DFT results

1. CaLaGaP (Cmcm): SCAN (remark: the magnetic order is undecided) maximum local magnetic moment 0.03 μ_B, magnetisation μ_0M 0.02 T, Fermi-level spin polarization magnitude 28 %
2. MgCoGe (P4/nmm): DFT (r2SCAN) mass per unit volume 5.69 g cm⁻³, ΔE vs. competing phases -1 meV atom⁻¹, cohesive energy (E_coh) 3.65 eV/atom, DOS at the Fermi level 0.41 per eV per atom
3. WSeF₂ (P2/m): r2SCAN+U+rVV10 maximum local magnetic moment 0.55 μ_B, magnetisation μ_0M 0.00 T, min(E_non-FM) − E_FM -232 meV per magnetic atom
4. WMn₄SiB₂ (I4/mcm), (103)-oriented surface: DFT (r2SCAN) specific surface energy 2.25 J m⁻²
5. Li₄CoFeS₄ (Pc): DFT (r2SCAN) bulk modulus B_0 34 GPa
6. Sr₃AlWN₅ (C2/c): DFT (r2SCAN) ΔE_f -1.23 eV/atom
7. BaZn3O4 (P21): DFT (r2SCAN) calculated E_g 1.82 eV
8. SrLaYHfO₆ (P2₁), (100)-oriented surface: DFT (r2SCAN) specific surface energy 1.24 J m⁻²
9. Fe₉Rh₄Pd₃ (Pm3̄m): DFT (r2SCAN) ΔE_f -0.12 eV/atom
10. La₂YCuO₅ (P2₁/m): DFT (r2SCAN) ΔE_f -3.17 eV/atom
11. ScMo₂N₃ (C2/c): DFT (r2SCAN) ΔE_f -1.08 eV/atom
12. PtO(OH)2 (P212121): DFT (r2SCAN) calculated smallest valence-to-conduction band separation at the same k-point 0.84 eV
13. Ni₄Pd₅Cu (P4/mmm): DFT (LDA) mass per unit volume 11.24 g cm⁻³, ΔE vs. competing phases 34 meV atom⁻¹, DOS at the Fermi level 1.22 per eV per atom
14. Li₄PbO₄ (Cmcm), (110)-oriented surface: DFT (r2SCAN) specific surface energy 0.52 J m⁻²
15. Ir₃Cu₅ (P4/mmm): DFT (r2SCAN) volume per atom 12.6 Å³ per atom
16. GeS₂ (Pmc2₁): r2SCAN+rVV10 volume per atom 23.0 Å³ per atom; vs lab value: GeS2 (I-42d): volume 22.88 Å³/atom (diffraction)
17. La₃Th₉Sb₁₃Te₃ (R3): r2SCAN+rVV10 mass per unit volume 8.70 g cm⁻³, ΔE vs. competing phases 27 meV atom⁻¹, cohesive energy (E_coh) 5.28 eV/atom
18. CaMg5Bi3 (P-3m1): DFT (r2SCAN) magnetic moment per atom 0.00 μ_B/atom
19. SrCoMnN2 (C2): DFT (r2SCAN) ΔE_f -0.55 eV/atom
20. Y₂W₂O₇ (Imma): r2SCAN+U maximum local magnetic moment 0.96 μ_B, magnetisation μ_0M 0.17 T, min(E_non-FM) − E_FM -10 meV per magnetic atom
21. Na3LaBi2Se6 (C2/m): r2SCAN+rVV10 bulk modulus B_0 40 GPa
22. NbPO₅ (C222₁): r2SCANh calculated smallest valence-to-conduction band separation at the same k-point 3.88 eV, mass per unit volume 4.38 g cm⁻³, ΔE vs. competing phases 253 meV atom⁻¹
23. Mn₂IrPt (P4/mmm): DFT (r2SCAN) mass per unit volume 14.58 g cm⁻³, cohesive energy (E_coh) 5.40 eV/atom, DOS at the Fermi level 0.726 per eV per atom
24. Sm₃Ir₃O₁₁ (Pn3̄): DFT (r2SCAN) (remark: 4f moments left out; the magnetic order is undecided) magnetic moment per atom 0.00 μ_B/atom